Computed values

When metallic silver (R3̄m, #166) is calculated with SOGGA, the volume is 16.4 Å³/atom. Experimentally, Ag (Fm-3m) has a volume of 17.06 Å³/atom (diffraction).
When Nb2MoCu (P4/mmm) is calculated with PBEsol, the volume is 15.5 Å³/atom.
We ran r2SCAN on lithium yttrium titanium oxide (LiYTi₂O₆) (R3, #146) (-0.5% uniaxial strain parallel to [112̄0]) and found that its volume is 10.9 Å³/atom.
When sodium lithium cobalt sulfide (NaLiCoS₂) (Cm, #8) is calculated with HSE06, the volume is 18.2 Å³/atom.
We ran PBEsol on the Ti-V-Mn compound TiV₃Mn₄ (Fmmm, #69) and found that its volume is 11.7 Å³/atom.
When the Hg-Ag-Cu-Al compound Hg₄AgCuAl₂ (R3̄m, #166) is calculated with PBEsol, the volume is 18.7 Å³/atom.
We ran PBEsol on Tl₂NbO₃F (I4mm, #107) (-1% uniaxial strain parallel to [100]) and found that its volume is 16.5 Å³/atom.
When pyrochlore scandium pyrosilicate (Fd3̄m, #227) is calculated with PET-OMat-S (machine-learned potential), the volume is 9.4 Å³/atom. In experiments on Sc2Si2O7 (C2/m), the volume is 11.47 Å³/atom (diffraction).
We ran r2SCAN on Y₂Co₄Si₃P (P4mm, #99) (-1% uniaxial strain parallel to [110]) and found that its volume is 14.2 Å³/atom.
When Mg₃Y₃PtCoAl (P6̄, #174) is calculated with PBEsol, the volume is 21.1 Å³/atom.
We ran HSE06+D3 on C2H4N2Se2 (P21/c) and found that its volume is 13.9 Å³/atom.
We ran SOGGA on Sr₂CaPBi (P4/mmm, #123) (at 6 GPa) and found that its volume is 30.4 Å³/atom.
We ran r2SCAN on the Ti-Fe-Ir compound TiFe₄Ir (F4̄3m, #216) (all spins aligned parallel) (remark: doubtful) and found that its volume is 12.9 Å³/atom.
We ran r2SCAN+SOC on hafnium rhodium indium silicide (HfRh₄In₂Si) (P4/mmm, #123) and found that its volume is 15.6 Å³/atom.
We ran HISS on MoPd5 (P-62m) and found that its volume is 14.6 Å³/atom.
When indium gallium aluminum antimonide (In₅GaAl₂Sb₈) (Cm, #8) (biaxial ε∥ = +1%, (001) plane) is calculated with PBEsol, the volume is 25.7 Å³/atom.